Computed values

## Ba2ZrTiO6 (P4/mmm), +0.8% uniaxial strain along [001]
rigid-ion Morse (force field) results
mean atomic volume: 14 Å^3/atom

## Al3As2InP2 (Pmm2, #25), at 0.5 GPa
BLYP results
mean atomic volume: 25 Å^3/atom

## W2MoN3 (P-6m2), -2% biaxial strain in the (0001) plane
PBEsol results
mean atomic volume: 10 Å^3/atom

## CoSb3 (Im-3), +1% uniaxial strain along [111]
PBE results
mean atomic volume: 24 Å^3/atom
expt.: unstrained CoSb3 (Im-3): volume 23.69 Å³/atom (diffraction)

## Si2TaTi (R-3m, #166)
r2SCAN results
mean atomic volume: 17 Å^3/atom

## B2 zirconium cobalt (Pm-3m, #221)
PBEsol results
mean atomic volume: 15 Å^3/atom
expt.: volume 16.09 Å³/atom (diffraction)

## CuS2Zn (P3m1, #156), under biaxial strain of +1% in the (0001) plane
r2SCAN results
mean atomic volume: 19 Å^3/atom

## Au8In3Bi (P-6m2)
PBE results
mean atomic volume: 21 Å^3/atom

## Cu2Te (Fm-3m)
PBE results
mean atomic volume: 20 Å^3/atom

## zircon-type ZrSiO4, under biaxial strain of +3% in the (100) plane
PET-OMAD-S+D3(BJ) (machine-learned potential) results
mean atomic volume: 11 Å^3/atom
expt.: unstrained ZrSiO4 (I41/amd): volume 10.90 Å³/atom (diffraction)

## BaSrHf2O6 (P4/mmm), +1% uniaxial strain along [010]
PBE results
mean atomic volume: 15 Å^3/atom

## AlCoRhTi (P4mm, #99)
MACE-MPA-0 (machine-learned potential) results
mean atomic volume: 13 Å^3/atom

## GeO8Si2Sn (Pm, #6), +0.8% strain applied along the [001] axis
MACE-MPA-0 (machine-learned potential) results
mean atomic volume: 10 Å^3/atom

## lithium nickelate (LiNiO2) (Fddd, #70)
PBEsol results
mean atomic volume: 8 Å^3/atom

## Al2LaMn (P4/mmm, #123)
PBEsol results
mean atomic volume: 18 Å^3/atom

## h-barium titanium oxide, +1% strain applied along the [1-100] axis
PET-MAD-S 1.6 (machine-learned potential) results
mean atomic volume: 13 Å^3/atom
expt.: unstrained BaTiO3 (P63/mmc): volume 13.21 Å³/atom (296 K, diffraction)

## BrO2W (P4/mmm, #123)
LDA results
mean atomic volume: 18 Å^3/atom

## simple cubic elemental bismuth (Pm-3m, #221)
PBE results
mean atomic volume: 35 Å^3/atom
expt.: Bi (R-3m): volume 35.39 Å³/atom (diffraction)

## α-MoSi2 (I4/mmm)
PET-OMat-S (machine-learned potential) results
mean atomic volume: 14 Å^3/atom
expt.: volume 13.42 Å³/atom (diffraction)

## Ag3In2Sn2 (C2/m, #12)
PET-MAD-S 1.6 (machine-learned potential) results
remark: doubtful
mean atomic volume: 22 Å^3/atom

## H3KMn (Pm-3m, #221), spin-restricted
PBEsol results
mean atomic volume: 9 Å^3/atom

## P2O3 (Fd-3m)
SevenNet-l3i5+D3(BJ) (machine-learned potential) results
mean atomic volume: 17 Å^3/atom
expt.: P2O3 (P21/m): volume 16.60 Å³/atom (diffraction)

## MgO4Zn3 (Pmc21, #26), ordered Pmc21 structure with 42% unlike-atom pairs
SevenNet-0 (machine-learned potential) results
mean atomic volume: 12 Å^3/atom

## PtSiV (F-43m, #216), at 16 GPa
SevenNet-0 (machine-learned potential) results
mean atomic volume: 15 Å^3/atom